CaNiSi₂ [#65]; r2SCAN; bulk elastic modulus: 102 GPa
Ti₂NbGa₂ [#127]; r2SCAN; density of states within about 0.2 eV of the Fermi energy: 0.921 states/eV per atom; G_VRH: 63.61 GPa; Hill-averaged Young's modulus: 165.8 GPa; elastic stiffness coefficient c11: 248.2 GPa; elastic stiffness coefficient c12: 80.43 GPa; elastic stiffness coefficient c13: 126.2 GPa
Pb₄CdTe₅ [#139], -2% (001) biaxial strain; HSE06; atomic volume: 32.1 A^3/atom
Cs₃K₂AuAs₂ [#166]; PBEsol; formation energy from the elements: -0.42 eV per atom
HfTi3Se8 [C2/m]; r2SCAN; unit cell dimension a: 11.59 angstrom; b lattice parameter: 7.267 angstrom; c-axis lattice parameter: 6.473 angstrom; volumetric mass density: 5.811 g cm⁻³; mean nearest-neighbour (NN) spacing: 2.523 angstrom; conventional-cell β: 90.11 deg
Sr₂CdZnO₂Se₂ [#156]; PBEsol (remark: without LO-TO splitting); highest Γ-point phonon frequency: 572 cm^-1
MnPtCu₂ [#123], at 2.5 GPa; SevenNet-0 (machine-learned potential); atomic volume: 13.1 A^3/atom
Co₂Zn₂CdSn [#38]; PBEsol; density of states within about 0.2 eV of the Fermi energy: 0.533 states/eV per atom
CoRh₂Se₂O₂ [#74]; PBEsol; density of states within about 0.4 eV of the Fermi energy: 0.679 states/eV per atom
ScCu₄Cd [#216]; r2SCAN-L; atomic volume: 14.6 A^3/atom
La₂SnCl₂ [#166]; optPBE-vdW; G_VRH: 12.41 GPa; Hill-averaged Young's modulus: 31.60 GPa; elastic stiffness coefficient c11: 65.39 GPa; elastic stiffness coefficient c12: 19.95 GPa; elastic stiffness coefficient c13: 12.56 GPa
chalcopyrite ZnGeAs₂, +2% (100) biaxial strain; SevenNet-0 (machine-learned potential); atomic volume: 23.8 A^3/atom [experimental value: unstrained ZnGeAs2 (I-42d): volume 22.40 Å³/atom (diffraction)]
SrRhO₃ [#74]; PBEsol; magnetic moment per atom: 0.17 Bohr magnetons per atom
HfFe₄Al₈ [#139], at 7.5 GPa; HSE06; density of states within about 0.4 eV of the Fermi energy: 0.295 states/eV per atom; spin polarization near E_F: -8.89 %; maximum local spin moment: 2.257 Bohr magnetons
NaCl₃ [#166], uniaxially strained by -0.5% along [11̄00]; MS1 (remark: doubtful: the cells may differ in a second way, such as a distortion that only some of them made, so their differences needn't come from the stated change); atomic volume: 29.5 A^3/atom
Fe₃Pd₄ [#146]; MACE-MPA-0 (machine-learned potential) (remark: without LO-TO splitting); highest Γ-point phonon frequency: 203 cm^-1